Computed values

MgCd2S3 in P3m1, no. 156
functional: HSE06@PBE
computed lowest direct bandgap: 2.546 eV

zinc-blende ZnS, uniaxially strained by -0.75% along [111]
functional: GW (G₀W₀@PBE)
computed lowest direct bandgap: 3.365 eV
observed: unstrained ZnS (β, F-43m): band gap = 3.54 eV (300 K)

tetragonal SrC2 in I4/mmm
functional: PBE
computed lowest direct bandgap: 2.491 eV

rock-salt CaO in Fm-3m, no. 225, under 12 GPa pressure
functional: PBE0@PBE
computed lowest direct bandgap: 6.691 eV
observed: CaO (NaCl type, Fm-3m) at ambient pressure: smallest direct gap = 6.88 eV (single crystal, 2 K, direct gap at X point)

rock-salt MgS in Fm-3m, no. 225, under 15 GPa pressure
functional: GW (G₀W₀@PBE)
computed lowest direct bandgap: 6.588 eV

zinc-blende ZnSe, uniaxially strained by -1.6% along [001]
functional: LDA
computed lowest direct bandgap: 1.075 eV
observed: unstrained ZnSe (F-43m): band gap = 2.58 eV (298 K, direct)

InBPSb in R3m, no. 160, (0001)-plane biaxial strain: -1.5%
functional: HSE06@PBE
computed lowest direct bandgap: 1.518 eV

PbCl2 in Fm-3m, no. 225, cell parameters taken from BaCl2
functional: optB88-vdW
computed lowest direct bandgap: 3.323 eV
observed: PbCl2 (Pnma): band gap = 4.86 eV (probably a direct gap, at an unstated temperature, from optical spectra, on microcrystals embedded in NaCl)